Computed values

1. InBrCl2 in Fddd: HSE computed E$_g$ 4.15 eV
2. Bi1 Li1 Na2 O4 in P2/c, monoclinic: an optimally tuned hybrid with spin-orbit coupling computed E$_g$ 3.43 eV
3. Al38VN39 in Cm: HSE computed E$_g$ 3.15 eV
4. C1 I2 Pr2 in P$\bar{3}$m1, trigonal: rev-vdW-DF2 (remark: 4f levels left out) computed E$_g$ 0.28 eV
5. BaSr2SiO5 in I4/mcm: HSE computed E$_g$ 5.45 eV
6. Ge1 Mo1 O5 in P4/n, tetragonal: HSE computed E$_g$ 4.05 eV
7. Li2CuPS4 in I-4: HSE computed E$_g$ 3.34 eV
8. Cs5 Pt1 Rb1 Te2 in Pm, monoclinic: HSE computed E$_g$ 2.77 eV
9. AgCuSe in C2/m: HSE computed E$_g$ 1.08 eV
10. SbSiTe3 in R-3: HSE computed E$_g$ 0.96 eV [experimental value: band gap = 0.6 eV (powder, optical absorption edge)]
11. Gd8 O19 Si4 in P1, triclinic: HSE computed E$_g$ 3.74 eV
12. Ag3 Te4 V1 in P$\bar{4}$3m, cubic: HSE06 with spin-orbit coupling computed E$_g$ 1.09 eV
13. Mo2 O6 Rh1 in P4$_2$/mnm, tetragonal: r²SCAN computed E$_g$ 0.00 eV
14. O32 Sm2 Sr29 in I4/mmm, tetragonal: r²SCAN (remark: 4f levels left out) computed E$_g$ 3.76 eV
15. Cd1 Te2 in Pa$\bar{3}$, cubic: r2SCANh computed E$_g$ 1.20 eV [experimental value: Cd1 Te2 (Pa-3): band gap = 1.08 eV (film, indirect gap)]
16. Ba$_4$SrH$_4$(CN$_2$)$_3$ in P4/mbm, tetragonal: HSEsol computed E$_g$ 3.08 eV